First-principles data

[HSE06@PBE] alpha-cristobalite SiO2 in P43212, (001) surface, 5.3 Å film: theoretical direct gap Eg,dir = 5.241 eV; vs experiment: bulk SiO2 (P42/mnm): optical gap = 8.75 eV (single crystal, 290 K, optical absorption threshold)
[HSE06@PBE] orthorhombic indium monosulfide(001) surface, t_film = 3.9 Å: theoretical direct gap Eg,dir = 2.224 eV; vs experiment: bulk InS (orthorhombic, Pnnm): smallest direct gap = 2.58 eV (single crystal, 10 K, optical absorption)
[DFT (LDA)] trigonal ordered Ge₁.₅Si₁.₅C in P3m1, trigonal, point defect Ga_Si (site 2 of 3), 1-in-12 replacement: average DOS within approximately ±0.4 eV of the Fermi level = 0.203 states/eV per atom
[DFT (r2SCAN)] L12 Fe₃Ni in Pm-3m, cubic: theoretical energy gap = 0.00 eV
[DFT (PBEsol)] monoclinic ordered K₀.₅Na₁.₅Ag₄S₃ in Cm, monoclinic: average volume per atom = 20.3 Å^3/atom
[hybrid DFT (HSE06)] orthorhombic manganese selenite (MnSeO₃) in Pnma, orthorhombic, (100) facet, t_film = 9.0 Å (remark: not the ground state): maximum local spin moment = 4.608 μB
[DFT (PBEsol)] triclinic TiGeSi₂N₄O₂ in P1, triclinic (remark: doubtful: the cell and its end members may not have kept one structure): alloy formation enthalpy from the Cm parent compounds GeSiN₂O and TiSiN₂O = 25.86 meV/atom
[DFT (LDA)] ReAg2Cl6 in R-3, sheet, 2 layers: CBM depth below vacuum = 5.88 eV
[DFT (r2SCAN)] Mg2SeTe in Pmn21, Sb substituting for Te, 1 in 8: theoretical width of the largest electronic gap close to EF = 1.482 eV, theoretical energy gap between occupied and unoccupied states = 0.592 eV
[PET-MAD-S 1.6+D3(BJ) (machine-learned potential)] SnGeS2Se2 in Cm, sheet, 2 layers: cleavage energy = 0.34 J m-2
[rev-vdW-DF2] NiO8Cl2 in R-3, sheet, 1 layer: nearest-neighbor distance averaged over all atoms = 1.512 Å, distance between the outermost atomic planes = 6.361 Å, cell parameter a = 4.704 Å
[HSE06@PBE] orthorhombic CaCdS₂O₈(010) surface in Amm2, orthorhombic, t_film = 10.4 Å: E_vac − E_VBM = 8.90 eV
[DFT (r2SCAN)] cubic chromium metal (Cr) in Im-3m, cubic, (001) facet, t_film = 9.8 Å (remark: doubtful): vacuum work function = 3.70 eV; vs experiment: Cr (Im-3m): work function = 4.5 eV (in vacuum)
[vdW-DF-C09] monoclinic lanthanum yttrium oxide (LaYO₃) in P2₁/m, monoclinic, (010) facet, t_film = 5.6 Å: theoretical energy gap = 2.86 eV
[DFT (PBE)] trigonal In₂AlP₂As in P3m1, trigonal, with +1.5% equibiaxial strain parallel to (0001) in the ordered crystal's frame: cell parameter a = 4.224 Å, c-axis lattice parameter = 10.07 Å
[DFT (PBEsol)] NiAg2Cu2Al5 in Cm, Sn substituting for Al (next to 4 Ag, 1 Cu and 1 Ni), 1 in 15: substitution energy E_sub = 0.69 eV
[PBE+D3(BJ)] monoclinic CdTiCl₆ in C2, monoclinic: bulk modulus K = 13 GPa
[WC] trigonal Ge₂Si in P3m1, trigonal: theoretical width of the largest electronic gap close to EF = 0.330 eV, theoretical energy gap between occupied and unoccupied states = 0.330 eV
[r²SCAN+D3(BJ)] trigonal HfSn₃S₈ in P-3m1, trigonal: average volume per atom = 23.0 Å^3/atom
[DFT (r2SCAN)] trigonal ordered Ga₀.₂₅Al₀.₇₅As in P-3m1, trigonal, point defect Cd_Al (site 2 of 2), 1-in-12 replacement: average DOS within approximately ±0.4 eV of the Fermi level = 0.294 states/eV per atom
[DFT (PBE)] C49 titanium disilicide(001) surface in Cmcm, orthorhombic, t_film = 3.6 Å (remark: doubtful): average DOS within approximately ±0.2 eV of the Fermi level = 0.705 states/eV per atom
[MACE-MPA-0 (machine-learned potential)] hexagonal tungsten mononitride (WN) in P6₃mc, hexagonal: formation energy from the elements = -0.16 eV atom⁻¹; vs experiment: WN (δ, WC-type, P-6m2): formation enthalpy = -24.5 kJ/mol (298 K)
[DFT (LDA)] Bi3SbSeTe5 in Cm, (010) surface, 4.3 Å film: nearest-neighbor distance averaged over all atoms = 2.756 Å, slab thickness d between the centres of the outermost atoms = 4.150 Å, shortest nearest-neighbor distance = 2.642 Å
[DFT (PBE)] fluorite-type strontium fluoride(110) surface, t_film = 12.0 Å: E_vac − E_VBM = 6.02 eV; vs experiment: SrF2 (Fm-3m): ionisation energy = 10.96 eV (printed as work function, counted from valence band top)